Calculated properties

At the r2SCAN+rVV10 level, PbHgZn$_{2}$S$_{4}$ (R3m, rhombohedral) (at the lattice parameters of CdHgZn$_{2}$S$_{4}$) shows a theoretical band gap E$_{g}$ of 1.18 eV.

At the HISS level, HfZrV2Ge2 (I4mm) shows a C33 of 340.8 GPa, a C44 of 113.9 GPa and a Poisson's ratio (Hill) of 0.264.

At the PBEsol level, NaCaLuH$_{6}$ (P$\bar{6}$, hexagonal) (external pressure of 5 GPa) shows an atomic volume of 9.7 Å³/atom.

At the r²SCAN level, Ag$_{2}$MgSiS$_{3}$Se (Cm, monoclinic) (remark: without LO-TO splitting) shows a highest-frequency Γ mode without LO–TO splitting of 498 cm-1.

At the HISS+SOC level, 4H-SnS$_{2}$ (+0.75% [1$\bar{1}$00]/[11$\bar{2}$0] shear strain) shows a theoretical minimum vertical band gap of 2.832 eV. Experimentally, unstrained SnS2 (P-3m1) has a smallest direct gap of 2.88 eV (optical measurement).

At the r²SCAN level, MgCd$_{3}$SeTe$_{3}$ (Pmm2, orthorhombic) (under uniaxial strain of -2% in the [010] direction) shows an atomic volume of 32.8 Å³/atom.

According to HSE06, Ga$_{4}$AlBN$_{6}$ (R3, rhombohedral) (external pressure of 2 GPa) has a theoretical minimum vertical band gap of 4.170 eV.

According to r²SCAN, CuSc3N2S2 (P-4m2) has an atomic volume of 16.8 Å³/atom.

At the r²SCAN level, Ba$_{2}$AlNbO$_{6}$ (Fm$\bar{3}$m, cubic) (under uniaxial strain of +3% in the [111] direction) (remark: without LO-TO splitting) shows a highest-frequency Γ mode without LO–TO splitting of 741 cm-1.

According to HSEsol, Zr4NiGe (I422) has a theoretical band gap E$_{g}$ of 0.00 eV.

According to r2SCAN+rVV10, Sn$_{2}$GaSbS$_{5}$ (R3m, rhombohedral) (remark: doubtful: it relaxed to a cell whose proportions differ from the given one's by over 8%) has a C11 of 14.35 GPa, a C12 of 104.0 GPa, a C13 of 15.70 GPa, a C33 of 22.99 GPa and a C44 of 6.22 GPa.

According to vdW-DF3-opt2, MgS$_{2}$ (Pa$\bar{3}$, cubic) (+2% (001) biaxial strain) has an E$_{strained}$ − E$_{unstrained}$ of 6.029 meV/atom and an average of the two in-plane principal stresses (tension taken as positive) of 2.461 GPa.

At the optB88-vdW level, CsCaP (P4/nmm) (+1% biaxial strain in the (001) plane) shows an E$_{strained}$ − E$_{unstrained}$ of 1.037 meV/atom and an average of the two in-plane principal stresses (tension taken as positive) of 0.470 GPa.

At the QSGW level, KMgBi (P4/nmm, tetragonal) shows a theoretical minimum vertical band gap of 1.281 eV. Experiment gives it a band gap of 0.02 eV (single crystal, 5.2 K, scanning tunnelling spectroscopy).

At the HISS level, OsSi$_{4}$P$_{4}$ (P1, triclinic) shows a theoretical minimum vertical band gap of 2.938 eV.

At the r2SCAN+D3(BJ) level, TeSe$_{2}$ (C2/m, monoclinic) (uniaxial strain ∥ [001]: +2%, transverse dimensions constant) shows an E$_{strained}$ − E$_{unstrained}$ of 2.599 meV/atom and a uniaxial tensile stress (negative in compression) of 1.475 GPa.

According to PBEsol, Cd$_{2}$Be$_{2}$S$_{3}$Se (Pmm2, orthorhombic) has a Hill-averaged shear modulus G$_{H}$ of 30.57 GPa, a Hill-averaged Young's modulus of 80.45 GPa, a Poisson's ratio (Hill) of 0.316, a polycrystalline P-wave velocity of 5.066 km s⁻¹ and a v$_{t}$ (polycrystal) of 2.628 km s⁻¹.

At the WC level, YPdAs (P$\bar{6}$m2, hexagonal) shows a D(E) averaged from about 0.2 eV below to about 0.2 eV above E$_{F}$ of 0.402 states/eV per atom and a Fermi velocity averaged over the Fermi surface of 4.867 10⁵ m/s.

At the HSE06 level, L12 TiPd3 (Pm-3m) shows an atomic volume of 14.7 Å³/atom. When it is measured, the volume is 13.94 Å³/atom (diffraction).

According to HSE06+D3(BJ), In$_{3}$GaTe$_{2}$SeS (Cm, monoclinic) (+4.5% [001]/[010] shear strain) has a lowest ω$_{opt}$(Γ) (< 0 if imaginary) of 39.97 cm-1.

According to HSE06, Cu$_{3}$Pd (R$\bar{3}$m, rhombohedral) has a D(E) averaged from about 0.2 eV below to about 0.2 eV above E$_{F}$ of 0.255 states/eV per atom and a Fermi velocity averaged over the Fermi surface of 11.09 10⁵ m/s.

According to LDA, Ga$_{3}$AlPAs$_{3}$ (R3m, rhombohedral) (+1.2% (11$\bar{2}$0) biaxial strain) (remark: doubtful: the result may owe much to the strain of another method's geometry) has a theoretical band gap E$_{g}$ of 0.51 eV.

According to HSE06, Pt$_{3}$GeSi$_{2}$ (C222, orthorhombic) (remark: doubtful) has a formation enthalpy of -0.44 eV per atom.

At the PBEsol+DMFT level, CoCN$_{2}$ (P6$_{3}$/mmc, hexagonal) (-2% (0001) biaxial strain) shows a theoretical band gap E$_{g}$ of 0.00 eV.

According to HSE06, MgCu2In (P4/mmm) has a lowest ω$_{opt}$(Γ) (< 0 if imaginary) of 37.48 cm-1.

According to r2SCAN+D4, two-layer pseudowollastonite (CaSiO$_{3}$) has a direction-averaged optical dielectric constant of 2.717 and a direction-averaged n(0) of 1.648. In experiments on it, the refractive index is 1.611 (pseudowollastonite, at 589 nm).

According to rev-vdW-DF2, PbF$_{4}$ (I4/mmm, tetragonal) (+1.5% (001) biaxial strain) (remark: without LO-TO splitting) has a highest-frequency Γ mode without LO–TO splitting of 570 cm-1.

At the LDA level, InGa$_{5}$BAs$_{7}$ (R3m, rhombohedral) (remark: doubtful: it includes the strain energy of another functional's geometry) shows a formation enthalpy of -0.14 eV per atom.

According to HSE06, NaPt$_{2}$S$_{3}$ (R$\bar{3}$m, rhombohedral) has a lowest ω$_{opt}$(Γ) (< 0 if imaginary) of 57.54 cm-1.

At the LDA level, Ta$_{7}$Cr (Cmmm, orthorhombic) shows an atomic volume of 16.5 Å³/atom.

At the AM05 level, PtNi$_{4}$ (I4/m, tetragonal) shows a theoretical band gap E$_{g}$ of 0.00 eV.

At the r²SCAN level, RbYO2 (R-3m) (on the lattice of RbLaO2) shows a theoretical minimum vertical band gap of 3.717 eV.